First-principles data

compound & symmetry & system & functional & remark & result & experiment \\
\hline
triclinic CaReBr5Cl & P1 & - & r²SCAN+rVV10 & not the ground state & largest spin moment on one atom 2.072 μB & - \\
VInSbF6 & P3 & +1% biaxial strain in the (0001) plane & SCAN+rVV10 & - & largest spin moment on one atom 2.655 μB & - \\
rhombohedral CrSbF6 & R-3 & +1.5% shear deformation between [1-100] and [0001] & HSE06 & - & largest spin moment on one atom 2.596 μB; energy relative to the unstrained cell 0.333 meV/atom; shear stress 0.503 GPa & - \\
tetragonal NaLaVO4 & P4/nmm & -0.75% strain applied along the [001] axis & r²SCAN & not the ground state & largest spin moment on one atom 0.766 μB; energy relative to the unstrained cell 0.194 meV/atom; uniaxial stress, positive in tension -0.647 GPa & - \\
cubic Ba2RuTlO6 & Fm-3m & - & optB88-vdW & not the ground state & largest spin moment on one atom 1.784 μB & - \\
rhombohedral CsOsF6 (caesium hexafluoroosmate(V)) & R-3m & +3.6% shear deformation between [1-100] and [11-20] & HSE12s & - & largest spin moment on one atom 1.772 μB; energy relative to the unstrained cell 0.558 meV/atom; shear stress 0.256 GPa & - \\
rhombohedral NiSiO3 (nickel metasilicate) & R-3 & -1.5% strain applied along the [0001] axis & TASK & - & largest spin moment on one atom 1.690 μB & - \\
Ruddlesden-Popper Sr3Fe2O6 & - & - & HSE06 & not the ground state & largest spin moment on one atom 3.984 μB & - \\
CaMnF6 & R-3 & -4.5% uniaxial strain along [0001] & HSE06 & - & largest spin moment on one atom 2.643 μB; energy relative to the unstrained cell 2.892 meV/atom; uniaxial stress, positive in tension -1.241 GPa & - \\
rhombohedral RbCrF6 & R-3 & -3.6% (0001) biaxial strain & r²SCAN & - & largest spin moment on one atom 0.908 μB; mean in-plane stress, positive in tension -2.288 GPa & - \\
Sr2RuInO6 & Fm-3m & on the lattice of Sr2RuAlO6 & WC & - & largest spin moment on one atom 1.367 μB & - \\
tetragonal Ba2V2Se2OF2 & I4/mmm & +1.5% strain applied along the [100] axis & LDA+U & not the ground state & largest spin moment on one atom 2.563 μB & - \\
CrCu2ScN & P4/mmm & - & rev-vdW-DF2 & doubtful: a reported test of magnetic order or of stability may not show what is said of it & largest spin moment on one atom 0.993 μB & - \\
triclinic MnIn2S2Se2 & P1 & using the MnGa2S2Se2 cell parameters & vdW-DF-cx+U & - & largest spin moment on one atom 4.503 μB & - \\
cubic MnTe (manganese(II) telluride) & F-43m & using the MgTe cell parameters & TPSS & - & largest spin moment on one atom 4.388 μB & unstrained MnTe (NiAs type, P63/mmc): ordered moment = 5 μB (for Mn) \\
hexagonal InFeO3 & - & under 9 GPa pressure & HSE06 & not the ground state & largest spin moment on one atom 4.095 μB & - \\
rhombohedral FrRuF6 & R-3m & - & r²SCAN & - & largest spin moment on one atom 1.841 μB & - \\
rhombohedral TiV2MoO6 & R3 & -2.4% (11-20) biaxial strain & MS-B86bl & doubtful & largest spin moment on one atom 2.034 μB & - \\
rhombohedral MnTiF6 (manganese(II) hexafluorotitanate) & R-3 & using the MnNiF6 cell parameters & r²SCAN & - & largest spin moment on one atom 4.326 μB & - \\
tetragonal NaFeI4 & I-4 & - & HSE06 & - & largest spin moment on one atom 3.947 μB & - \\
hexagonal FeGaO3 (gallium iron oxide) & P63/mmc & - & PBEsol & not the ground state & largest spin moment on one atom 3.996 μB & FeGaO3 (Pc2_1n, Pna21): ordered moment = 3.9 μB (for Fe, Fe1 site) \\
Sr2MnZnO2S2 & Cm & - & LDA+U & - & largest spin moment on one atom 4.442 μB & - \\
trigonal Li3CeBi2 & P-3m1 & - & TASK & - & largest spin moment on one atom 0.950 μB & - \\
Na2LiMoF6 & Fm-3m & - & r²SCAN & - & largest spin moment on one atom 1.930 μB & - \\
B19 TiAu & - & ε_biax = +1.5% in the (001) plane, all other strains zero & r²SCAN+SOC & - & largest spin moment on one atom 0.913 μB; largest orbital moment on one atom, in size 0.004 μB & unstrained TiAu (orthorhombic Pmma): ordered moment = 0.15 μB (for Ti, neutron diffraction) \\
tetragonal SrCuCl4 & I4/mcm & - & revTPSS & not the ground state & largest spin moment on one atom 0.528 μB & - \\
rhombohedral Ba3Mn2O8 (barium hypomanganate) & R-3m & - & PBEsol+U & - & largest spin moment on one atom 1.848 μB & - \\
monoclinic Cu2NiSiO4 & P2/m & +1.6% strain applied along the [001] axis & r²SCAN & - & largest spin moment on one atom 1.636 μB; energy relative to the unstrained cell 2.306 meV/atom; uniaxial stress, positive in tension 4.687 GPa & - \\
triclinic CuO2F6 & P-1 & under 1 GPa pressure & HSE06+D3(BJ) & - & largest spin moment on one atom 0.313 μB & - \\
TiMnTe4 & P-3m1 & at 1.5 GPa & HISS & - & largest spin moment on one atom 4.078 μB & - \\
trigonal BaFeZnF6 & P312 & - & r²SCAN & - & largest spin moment on one atom 3.595 μB & - \\
tetragonal GdVO4 (gadolinium orthovanadate) & P4/nbm & -3% strain applied along the [110] axis & optB86b-vdW+U+SOC & - & largest spin moment on one atom 6.800 μB; largest orbital moment on one atom, in size 0.007 μB & - \\